Calculated properties

When manganese diboride [P6/mmm] (biaxially strained by -1.6% in the (0001) plane) is calculated with PBE, the density of states within about 0.4 eV of the Fermi energy is 0.264 states/eV per atom and the largest single-site spin moment (m<sub>max</sub>) is 2.186 Bohr magnetons. Experiment gives unstrained MnB2 (P6/mmm) an ordered moment of 2.6 μB (powder, for Mn, neutron diffraction). We ran SevenNet-0 (machine-learned potential) on β-zirconium(IV) molybdate (+1% strain applied along the [100] axis) and found that its cell volume per atom is 14 Å³ per atom. Experiment gives unstrained ZrMo2O8 (C2/c) a volume of 13.00 Å³/atom (diffraction). When B2NP [P-6m2] is calculated with PBE+D3(BJ), the ΔH<sub>f</sub> is 0.2 eV atom⁻¹. When Ru5Cu2Al3 [P2/m] (at 5 GPa) is calculated with PW91, the cell volume per atom is 13 Å³ per atom. When a 2D form of copper rhenium bromide (Cu<sub>2</sub>ReBr<sub>6</sub>) is calculated with HSE06, the total magnetic moment per atom is 0.3 μB/atom. We ran PBE+D3 on γ-germanium(IV) nitride [Fd-3m] (remark: doubtful: it includes the strain energy of another functional's geometry) and found that its ΔH<sub>f</sub> is 0.0 eV atom⁻¹. Experimentally, Ge3N4 (phase not stated) has a formation enthalpy of -63 kJ/mol, or -0.0933 eV/atom. We ran PET-OMAD-S (machine-learned potential) on Hf5Zr2C7 [I4/mmm] (-3% biaxial strain in the (001) plane) and found that its energy relative to the unstrained structure is 42.88 meV atom⁻¹ and its average in-plane normal stress (+ tensile, − compressive) is -20.34 GPa. We ran RPBE on tin phosphide (Sn<sub>2</sub>P) [I4<sub>1</sub>/amd] and found that its density of states within about 0.2 eV of the Fermi energy is 0.371 states/eV per atom. We ran r²SCAN on ZrGe3O8 [Immm] and found that its electron band mass is 0.29 mₑ. When Zn<sub>5</sub>S<sub>3</sub>Se<sub>2</sub> [R3m] (P = 1 GPa) is calculated with PBEsol, the computed E<sub>gap</sub> is 1.5 eV. When sodium lithium vanadium oxide (NaLiV<sub>4</sub>O<sub>10</sub>) [Pm] is calculated with r²SCAN, the total magnetic moment per atom is 0.1 μB/atom. We ran PBE on scandium cadmium silicide (ScCdSi) [P-6m2] and found that its computed E<sub>gap</sub> is 0.0 eV. We ran GW (G0W0@LDA) on rhombohedral BaTiO3 [R3m] (+3% biaxial strain in the (0001) plane) and found that its computed E<sub>gap</sub> is 4.5 eV. Measurements on BaTiO3 (P4mm) find a band gap of 3.3 eV (n-type). When tungsten titanium vanadium oxide (W<sub>2</sub>TiVO<sub>8</sub>) [Cm] is calculated with MACE-MPA-0 (machine-learned potential), the cell volume per atom is 13 Å³ per atom. When the Au-Cu-Sn compound Au<sub>2</sub>CuSn<sub>3</sub> [P6<sub>3</sub>/mmc] is calculated with PBEsol, the cell volume per atom is 21 Å³ per atom. We ran GFN1-xTB (tight binding) on wurtzite indium(III) phosphide (biaxially strained by +2% in the (0001) plane) and found that its cell volume per atom is 27 Å³ per atom. When unstrained InP (F-43m) is measured, the volume is 25.41 Å³/atom (diffraction). When a 2D form of InBiSb<sub>4</sub>Te<sub>9</sub> (biaxial in-plane strain ε = +0.8%) is calculated with HSE06@PBE (remark: doubtful), the ionization potential is 5.2 eV. When zirconium titanium nitride (ZrTiN<sub>2</sub>) [P-6m2] (biaxially strained by -0.75% in the (0001) plane) is calculated with PET-MAD-S 1.6 (machine-learned potential), the energy relative to the unstrained structure is 2.117 meV atom⁻¹ and the average in-plane normal stress (+ tensile, − compressive) is -4.308 GPa. When sodium hexafluoroantimonate(V) [Fm-3m] is calculated with PBEsol, the computed E<sub>gap</sub> is 5.0 eV. When zinc rhenium sulfide (ZnReS<sub>4</sub>) [P2/m] is calculated with PBE, the computed E<sub>gap</sub> is 0.0 eV. When LiSbSe<sub>2</sub> [Cm] (biaxially strained by -3% in the (001) plane) is calculated with LDA, the cell volume per atom is 21 Å³ per atom. When Si<sub>5</sub>GeN<sub>8</sub> [Pm] (biaxially strained by +1% in the (001) plane) is calculated with PBE, the maximum first-shell bond length around silicon is 1.778 angstrom and the strain perpendicular to the (001) plane is -0.713 %. When magnesium zinc telluride (MgZnTe<sub>2</sub>) [P3m1] is calculated with PBE, the cell volume per atom is 32 Å³ per atom. We ran PBEsol on Ba<sub>2</sub>OS [R-3m] (biaxially strained by -1% in the (0001) plane) and found that its computed min. direct gap is 1.931 eV.